First-principles data

W$_3$Ge$_2$Si$_4$, film, in (100) orientation,, about 12 Å thick ({112} on the underlying tetragonal axes), with V for the outermost Si by LDA -> density of states within about 0.2 eV of the Fermi energy 0.477 states/eV per atom
Sc$_3$AlN$_4$ (C2/m, no. 12), (010) surface plane, 4.6 Å film by PBEsol -> average nearest-neighbor distance 2.011 Å, separation of the film's two opposite outermost atomic planes 3.072 Å, closest atom–atom distance 1.853 Å
Nb$_2$CS$_2$, Sb at the S position (Sb$_{\mathrm{S}}$) in a sheet, 7.14% Sb by LDA (remark: doubtful) -> WF 5.88 eV
In3AlN4 (P3m1), (11-20) surface, 8.6 Å film by PBEsol -> valence band maximum below the vacuum level 5.38 eV
L10 FeNi (P4/mmm) by PBE -> volume per atom 11.3 Å3/atom; vs experiment: volume 11.49 Å³/atom (diffraction)
R8 germanium, substitutional Si atom (Si$_{\mathrm{Ge}}$) (site 1 of 2), 1 in 32 by optB86b-vdW -> density of states within about 0.4 eV of the Fermi energy 0.143 states/eV per atom
B2 nickel monoaluminide, (110) surface plane, 14.3 Å film by PBE -> WF 4.76 eV; vs experiment: work function 4.8 eV (single crystal, (110) face)
WMoS$_4$ (P$\bar{6}$m2, no. 187), neutral vacancy on the S sublattice (V$_{\mathrm{S}}$) (next to 3 Mo), under +2.25% of biaxial strain in the (0001) plane, 24-atom cell, from the pure elements by r²SCAN (remark: doubtful: it includes the strain energy of another functional's geometry) -> formation energy 3.22 eV
TaTi$_2$Se$_6$ (C2/m, no. 12), two-dimensional crystal, 2 layers by rVV10 -> WF 5.18 eV
WC-type niobium nitride (P$\bar{6}$m2, no. 187), (11$\bar{2}$0) surface plane, 11.8 Å film by r²SCAN -> calculated band gap 0.00 eV; vs experiment: bulk NbN (Fm-3m): band gap 0 eV (a metal, no gap)
PbGe$_2$C (P$\bar{6}$m2, no. 187), (11$\bar{2}$0) surface plane, 9.8 Å film by r²SCAN -> density of states within about 0.2 eV of the Fermi energy 0.237 states/eV per atom
ZrSn$_2$S$_6$ (C2/m, no. 12), two-dimensional crystal, 2 layers by LDA -> electron affinity (EA) 5.99 eV
TiMo$_3$S$_4$Se$_4$ (Pmm2, no. 25), neutral Mo antisite on the Se site (Mo$_{\mathrm{Se}}$) (next to 2 Mo and 1 Ti), 24-atom cell, from the pure elements by SevenNet-l3i5 (machine-learned potential) (remark: doubtful: it includes the strain energy of another functional's geometry) -> formation energy 3.00 eV
TaMoS$_3$Se (P3m1, no. 156), P at the S position (P$_{\mathrm{S}}$) (site 1 of 3), 1 in 12 by rev-vdW-DF2 -> density of states within about 0.4 eV of the Fermi energy 0.383 states/eV per atom
MgZn5O6 (R3), neutral Zn vacancy (site 2 of 3), 24-atom cell by PBE+D3(BJ) (remark: doubtful: the moment doesn't fit the electron count, so bands are partly filled on this k-mesh) -> total magnetization of the cell 1.737 Bohr magnetons, max. atomic spin moment m$_s$ 0.210 Bohr magnetons
CdZnSe$_2$ (R3m, no. 160), (11$\bar{2}$0) surface plane, 8.3 Å film by PBEsol -> valence band maximum below the vacuum level 5.73 eV
In$_6$Ga$_6$S$_6$TeSe$_5$ (P31m, no. 157) by HSE06 (remark: doubtful: it includes the strain energy of another functional's geometry) -> InGaSSe–InGaSTe mixing energy (P$\bar{6}$m2 endmembers as reference) -0.822 meV per atom
D022 NbNi$_3$ by PBEsol -> density of states within about 0.2 eV of the Fermi energy 0.416 states/eV per atom, avg. Fermi velocity v$_F$ 4.049 10⁵ m/s
ZnHgTe$_2$ (R3m, no. 160), (11$\bar{2}$0) surface plane, 11.3 Å film by HSEsol -> electron affinity (EA) 4.09 eV
MgZnAl$_8$Hf$_2$N$_{12}$ (Cm, no. 8) by PBEsol -> volume per atom 11.4 Å3/atom
LaBr2Cl (Pm) by PBE -> volume per atom 30.5 Å3/atom
Pd$_6$Au$_3$In$_2$Bi (Fmmm, no. 69) by PBEsol -> lattice constant a 5.955 Å, lattice parameter b 5.958 Å, length of lattice vector c 22.74 Å
WMoTe$_4$ (C2/m, no. 12), two-dimensional crystal, 2 layers by PBE -> electron affinity (EA) 3.74 eV
orthorhombic germanium selenide by rev-vdW-DF2 -> volume per atom 23.6 Å3/atom; vs experiment: volume 22.91 Å³/atom (diffraction)